Calculated properties

DFT-r2SCAN gives monoclinic Hg2Ge2Sb3As [C2] a mean atomic volume of 29.9 Å³/atom.
DFT-HSE06 gives hexagonal cobalt carbodiimide [P63/mmc] a mean atomic volume of 8.8 Å³/atom.
Experimentally, unstrained Ga2O3 (C2/m) has a volume of 10.44 Å³/atom (273 K, diffraction). GFN1-xTB (tight binding) predicts that alpha-gallium oxide [R-3c] (-1.2% (10-10) biaxial strain) has a mean atomic volume of 10.3 Å³/atom.
DFT-PBEsol predicts that Ag2AlBO4 [I-4] has a mean atomic volume of 10.8 Å³/atom.
PET-OMat-S (machine-learned potential) predicts that tetragonal Li2RbCsTe2 [P4mm] has a mean atomic volume of 34.7 Å³/atom.
DFT-r2SCAN gives rhombohedral SnHgF6 [R-3] a mean atomic volume of 15.1 Å³/atom.
DFT-PBEsol gives tetragonal AlSr2BaO [P4/mmm] a mean atomic volume of 28.1 Å³/atom.
PBE0 predicts that ilmenite-type VCuO3 [R-3] has a mean atomic volume of 10.2 Å³/atom.
PET-OMAD-S+D3(BJ) (machine-learned potential) predicts that CsRb2Au3P2 [R-3m] has a mean atomic volume of 26.4 Å³/atom.
CHGNet 0.3.0 (machine-learned potential) gives orthorhombic Ga4Zn2InMgBa2 [C222] (-0.5% (001) biaxial strain) a mean atomic volume of 24.5 Å³/atom.
DFT-PBEsol predicts that Mn3CoSn8 [P422] (remark: doubtful) has a mean atomic volume of 18.5 Å³/atom.
DFT-PBEsol gives tetragonal ZrCs2Br5I [I4mm] (-0.8% (100) biaxial strain) a mean atomic volume of 36.2 Å³/atom.